{"formula": "ZrTiO4", "sg": "Cmmm", "experimental value": "ZrTiO4 (zirconium titanate, Zr/Ti disordered, Pbcn): highest zone-centre phonon = 790 cm⁻¹ (powder, Raman spectroscopy)", "xc": "PBE", "remark": "without LO-TO splitting", "top zone-centre optical mode [cm-1]": 761}
{"formula": "monoclinic MnI₂", "sg": "C2/m", "case": "+3.6% uniaxial strain along [010]", "experimental value": "unstrained MnI2 (CdI2 type, P-3m1): density = 5.01 g/cm³ (from X-ray lattice parameters, X-ray diffraction)", "xc": "rev-vdW-DF2", "length of lattice vector a [Å]": 7.037, "b [Å]": 4.230, "length of lattice vector c [Å]": 6.690, "crystallographic density D_x [g cm⁻³]": 5.149, "average nearest-neighbor distance [Å]": 2.869, "d_min(Mn–first shell) [Å]": 2.869}